Calculations on triclinic NbTeCl<sub>3</sub> (space group P-1) with r2SCAN+rVV10 yield a density of 3.99 g/cm³, an energy above competing phases of 68 meV/atom and a cohesive energy of 3.90 eV/atom. With rev-vdW-DF2, we obtain for trigonal Li<sub>2</sub>Ba<sub>2</sub>LaN<sub>3</sub> (space group P3m1) a density of 4.86 g/cm³, an energy above competing phases of 40 meV/atom and a states at Fermi level of 0.35 per eV per atom. Calculations on triclinic (CH<sub>3</sub>N<sub>2</sub>S)(SCN) (space group P1) with r2SCAN+D4 yield a magnetic moment of 0.00 μB/atom. Calculations on cubic HfFe<sub>5</sub> (space group F-43m) (transition: Curie) with PBE force theorem, Monte Carlo yield a Curie temperature by the force theorem of 1388 K. Calculations on hexagonal NaLiCO<sub>3</sub> (space group P-62m) with DD-r2SCANH yield an excess of the least direct gap over the band gap by DD-r2SCANH of 0.00 eV. With PBE, we obtain for tetragonal BaGe<sub>2</sub>P<sub>2</sub> (space group P4<sub>2</sub>mc) a magnetic moment of 0.00 μB/atom. Calculations on SrCaGd2O5 (space group Cmcm) with PBE yield a density of 6.22 g/cm³ and a cohesive energy of 6.10 eV/atom. Calculations on orthorhombic RuBe<sub>2</sub> (space group Amm2) (non-spin-polarized) with r2SCAN yield a volume of 9.9 Å³/atom. With PBE, we obtain for CaHfN2 (space group R-3m) a volume of 13.2 Å³/atom. Calculations on BaZnSi (space group P63/mmc) with PBE yield a magnetic moment of 0.00 μB/atom. With r2SCAN+U, we obtain for LiMnPO4 (space group P21/c) a magnetic moment of 0.00 μB/atom. With r2SCAN+D4, we obtain for monoclinic GaGe<sub>2</sub>Br<sub>7</sub> (space group C2/m) a magnetic moment of 0.00 μB/atom. Calculations on hexagonal Ti<sub>3</sub>O (space group P6<sub>3</sub>/mcm) with PBEsol yield a formation energy of -1.37 eV/atom. Calculations on tetragonal RbTlSe<sub>2</sub> (space group I4/mcm) with r2SCAN yield a magnetic moment of 0.00 μB/atom. With HSE06, we obtain for tetragonal K<sub>4</sub>Ru<sub>2</sub>OCl<sub>10</sub> (space group I4/mmm) a computed band gap of 1.57 eV. With r2SCAN+rVV10, we obtain for RbKTiSe3 (space group Cmcm, no. 63) a formation energy of -1.38 eV/atom. Calculations on monoclinic S<sub>6</sub>Cl<sub>2</sub> (space group C2) with r2SCAN+D4 yield a density of 1.92 g/cm³ and an energy above competing phases of 53 meV/atom. With r2SCAN, we obtain for cubic Ba<sub>3</sub>MnSe<sub>4</sub> (space group I-43m) a largest atomic moment of 4.36 μB, a magnetisation of 0.00 T and a lead of parallel spins over the best other order of -2 meV per magnetic atom. In experiments on TlBiP2S6 (P21), the volume is 23.81 Å³/atom (273 K, diffraction). With PBE, we obtain for TlBiP2S6 (space group P21) a volume of 26.0 Å³/atom. Calculations on monoclinic Sr<sub>2</sub>(SeO<sub>3</sub>)(SeO<sub>4</sub>) (space group P2<sub>1</sub>/m) with r2SCANh yield a computed least direct gap of 5.60 eV, a density of 4.52 g/cm³ and an energy above competing phases of 40 meV/atom. With r2SCAN+rVV10, we obtain for Na2Zn(PO4)(OH) (space group P21/c) a density of 3.21 g/cm³, an energy above competing phases of -5 meV/atom and a cohesive energy of 4.52 eV/atom. Experiment gives PbS (Fm-3m) a volume of 25.86 Å³/atom (120 K, diffraction). With r2SCAN+rVV10, we obtain for PbS (space group P213) a volume of 29.9 Å³/atom. Calculations on rhombohedral La<sub>2</sub>CoPtO<sub>6</sub> (space group R-3) with r2SCAN yield a formation energy of -2.37 eV/atom. With r2SCAN, we obtain for tetragonal CeRe<sub>4</sub>B<sub>4</sub> (space group P4<sub>2</sub>/nmc) a density of 14.00 g/cm³, a cohesive energy of 6.80 eV/atom and a states at Fermi level of 0.715 per eV per atom. With PBE, we obtain for hexagonal GdPdPb (space group P-62m) a density of 11.01 g/cm³, an energy above competing phases of -34 meV/atom, a cohesive energy of 4.17 eV/atom and a states at Fermi level of 0.52 per eV per atom. Calculations on NbPN3 (space group C2/c) with r2SCAN yield a density of 5.25 g/cm³, an energy above competing phases of 32 meV/atom, a cohesive energy of 5.60 eV/atom and a states at Fermi level of 0.15 per eV per atom. In the lab, WSe2 (P63/mmc) shows a band gap of 1.22 eV (indirect). With r2SCAN+D4, we obtain for rhombohedral WSe<sub>2</sub> (space group R3m) a computed band gap of 1.33 eV. With PBE linear response, we obtain for LaMnGe2 (space group Cmcm) (transition: Néel) a Curie-Weiss temperature by linear response of 434 K. Calculations on tetragonal K<sub>2</sub>MgH<sub>4</sub> (space group I4/mmm) with HSE06 yield a computed band gap of 2.31 eV. With r2SCAN+rVV10, we obtain for rhombohedral Ag<sub>3</sub>FeCl<sub>6</sub> (space group R3) a largest atomic moment of 3.91 μB, a magnetisation of 0.00 T and a lead of parallel spins over the best other order of -19.2 meV per magnetic atom. With r2SCAN+U, we obtain for Co2ClF5 (space group C2) a largest atomic moment of 3.04 μB, a magnetisation of 0.00 T and a lead of parallel spins over the best other order of -122 meV per magnetic atom. Calculations on rhombohedral La<sub>3</sub>Mn<sub>2</sub>Fe<sub>3</sub>O<sub>12</sub> (space group R3) with r2SCAN yield a density of 6.38 g/cm³, an energy above competing phases of 44 meV/atom and a cohesive energy of 5.90 eV/atom.